DFT results

formula & symmetry & case & measured & theory & remark & result \\
\hline
monoclinic In$_{2}$AlPAs$_{2}$ & Pm & - & - & GGA-PBEsol & - & threshold energy for strong absorption (10 per micrometer) 1.926 eV; spectral reflectance at 589 nm 39.31 %; refractive index n (λ = 589 nm) 4.219; imaginary part of the refractive index at 589 nm 0.754; refractive index n (λ = 193 nm) 1.026; imaginary part of the refractive index at 193 nm 2.470 \\
ZnAl4GeN6 & Cm & neutral Al vacancy (site 1 of 2), 36-atom cell, from the pure elements & - & r²SCAN+rVV10 & doubtful: it includes the strain energy of another functional's geometry & formation energy E$_{f}$ 9.23 eV \\
cubic PdNiSb(110) surface & F$\bar{4}$3m & 8.3 Å film & - & r²SCAN & - & average nearest-neighbor distance 2.522 Å; z$_{max}$ − z$_{min}$ of the slab's atomic positions 6.259 Å; shortest interatomic distance d$_{min}$ 2.509 Å \\
Ru6IrAg & P4/mmm & neutral Ir-on-Ag antisite, 32-atom cell, from the pure elements & - & HSE & doubtful: it includes the strain energy of another functional's geometry & formation energy E$_{f}$ -2.70 eV \\
trigonal Yb$_{6}$O$_{6}$SeS$_{2}$ & P$\bar{3}$1m & - & - & M11 & - & median optical excitation energy 13.43 eV \\
A15 V3As & Pm-3n & Zr substituting for V, 1 in 24 & - & GGA-PBEsol & - & energy of substitution 1.22 eV \\
tetragonal TaCuAl$_{2}$ & P4/mmm & neutral Al antisite on the Cu site, 32-atom cell & - & SCAN & - & mean density of states in a window of roughly ±0.4 eV centred on E$_{F}$ 0.289 states/eV per atom \\
monoclinic In$_{3}$NAsSb & Cm & neutral N-site vacancy, 36-atom cell & - & r²SCAN & - & mean outward NN displacement Δr around the defect -0.079 Å; max. displacement of host atoms 0.414 Å \\
Rh3In & Pmmn & (100) surface, 9.0 Å film & - & r²SCAN+D3(BJ) & - & surface energy γ 1.98 J m⁻² \\
hexagonal Mo$_{3}$Ru$_{2}$Ni(11$\bar{2}$0) surface & P$\bar{6}$m2 & 5.4 Å film & - & HSE & - & calculated energy gap 0.00 eV \\
triclinic Li$_{4}$WO$_{5}$ & P$\bar{1}$ & Pb atom occupying a Li lattice site (site 2 of 5), 1 in 16 & - & r²SCAN & - & length of lattice vector a 5.127 Å; b lattice parameter 5.329 Å; unit-cell parameter c 8.297 Å; mean dopant–neighbour distance over the 6 closest atoms 2.455 Å; relative change in volume per atom 12.31 % \\
Ba4SSe3 & R-3m & (11-20) surface, 4.6 Å film & - & r²SCAN & - & surface energy γ 0.56 J m⁻² \\
monoclinic YInGeS$_{4}$ & P2$_{1}$ & Cl atom occupying a S lattice site (site 1 of 4), 1 in 16 & - & GGA-PBEsol & - & M$_{tot}$ per cell 1 μ_B; maximum atom-resolved spin moment 0.193 μ_B \\
trigonal CdZn$_{5}$S$_{5}$Te & P3m1 & neutral Zn-site vacancy (site 1 of 5), 36-atom cell & - & r²SCAN & - & mean outward NN displacement Δr around the defect 0.045 Å; max. displacement of host atoms 0.234 Å \\
orthorhombic Fe$_{4}$PtPd$_{3}$ & Pmma & neutral Pd-site vacancy (site 2 of 3), 32-atom cell, from the pure elements & - & PET-OMat-S (machine-learned potential) & - & formation energy E$_{f}$ 1.94 eV \\
tetragonal VNi(101) surface & P4/nmm & 10.3 Å film & - & HSE & - & mean density of states in a window of roughly ±0.2 eV centred on E$_{F}$ 0.553 states/eV per atom \\
tetragonal Li$_{3}$Hg$_{2}$In$_{3}$S$_{8}$ & P$\bar{4}$ & - & - & r²SCAN & - & incompressibility 44 GPa \\
orthorhombic OsBr$_{4}$ & Cmmm & Fe atom occupying an Os lattice site, 1 in 6 & - & LDA & - & calculated gap between the highest occupied and lowest unoccupied levels 0.000 eV \\
rhombohedral Al$_{7}$P$_{2}$As$_{3}$Sb$_{2}$ & R3m & neutral As-site vacancy (site 3 of 3), 56-atom cell, from the pure elements & - & GGA-PBEsol & - & formation energy E$_{f}$ 3.68 eV \\
cubic VMo(110) surface & Pm$\bar{3}$m & 6.4 Å film & - & HSE & - & E$_{vac}$ − E$_{F}$ 4.82 eV \\
monoclinic ZrTe$_{3}$ & P2$_{1}$/m & two-dimensional crystal, 1 layer & - & HSE06+D3(BJ) & doubtful & E$_{vac}$ − E$_{F}$ 4.98 eV \\
Ca6ZnAl & I4/mmm & (100) surface, 13.2 Å film & - & WC & - & E$_{vac}$ − E$_{F}$ 1.97 eV \\
triclinic AgNiSO$_{4}$F & P$\bar{1}$ & neutral Ni antisite on the S site, 32-atom cell & - & PBEsol+DMFT & - & largest screened d-shell local moment in the paramagnetic phase 1.865 μ_B; maximum instantaneous local moment of a d shell 1.903 μ_B \\
tetragonal Cs$_{2}$RbNbOF$_{5}$ & I4mm & - & - & HSE & doubtful: the average over energy may be far from the value at the Fermi level itself, and can even change the other way & mean density of states in a window of roughly ±0.2 eV centred on E$_{F}$ 0.546 states/eV per atom \\
cubic Co$_{5}$NiS$_{8}$ & F$\bar{4}$3m & Cu atom occupying a Ni lattice site, 1 in 4 & - & rev-vdW-DF2 & - & mean density of states in a window of roughly ±0.4 eV centred on E$_{F}$ 0.636 states/eV per atom \\
tetragonal Sr$_{2}$CaAg$_{2}$ & P4/mbm & neutral interstitial Ag, 30-atom cell & - & r²SCAN & - & max. displacement of host atoms 0.458 Å \\
PtSbAs & P21/c & (001) surface, 9.4 Å film & - & HISS & - & E$_{vac}$ − E$_{F}$ 5.12 eV \\
hexagonal Co$_{5}$Cu(11$\bar{2}$0) surface & P$\bar{6}$m2 & 3.7 Å film & - & GGA-PBEsol & doubtful & DOS spin polarization near E$_{F}$ -69.15 % \\
monoclinic Li$_{4}$Bi$_{4}$Se$_{3}$S & Cm & - & - & r²SCAN & - & alloy formation enthalpy from the P21/m parent compounds LiBiS and LiBiSe 0.492 meV per atom \\
PdZn$_{5}$ & - & (010)-cut slab, about 12 Å thick, with Cd for the outermost Zn & - & GGA-PBEsol & - & average nearest-neighbor distance 2.698 Å; vertical height h between the lowest and highest atoms 11.48 Å; distance from a substituent to the closest unsubstituted atom of the slab 2.815 Å \\
monoclinic Co$_{3}$Al$_{4}$ & C2/m & - & - & HISS & - & calculated energy gap 0.00 eV \\
tetragonal EuFe$_{2}$P$_{2}$ & I4/mmm & - & band gap 0 eV (metallic, no gap) & HSE & - & calculated energy gap 0.00 eV \\